First-principles data

Formula & Space group & measured & Functional & V/N [Å^3/atom] \\
\hline
La3Cu2In3 & Cmcm & - & r2SCAN & 26.2 \\
UMoO5 & Pcca, orthorhombic & volume 13.80 Å³/atom (293 K, diffraction) & r2SCAN+U & 14.0 \\
Cd3Te2Se & Imm2, orthorhombic & - & r2SCAN+rVV10 & 32.4 \\
hexagonal lithium peroxide & - & volume 8.37 Å³/atom (diffraction) & r2SCAN & 8.0 \\
CuSn2As3 & Cc, monoclinic & - & r2SCAN & 25.6 \\
tribarium silicate (Ba3SiO5) & I4/mcm, tetragonal & volume 16.62 Å³/atom (diffraction) & r2SCAN & 16.7 \\
PrPd2Au4 & I4/mmm, tetragonal & - & r2SCAN & 19.0 \\
La3Ga5ZrO14 & P321, trigonal & - & r2SCAN & 13.4 \\
MnSc2O4 & Fd-3m, cubic & - & HSE06 & 12.3 \\
Fe2Co3Al & Cmmm, orthorhombic & - & r2SCAN & 11.4 \\
MgAuZn & Cmcm, orthorhombic & - & r2SCAN & 17.5 \\
chalcopyrite magnesium silicon phosphide & - & volume 20.65 Å³/atom (diffraction) & r2SCANh & 20.8 \\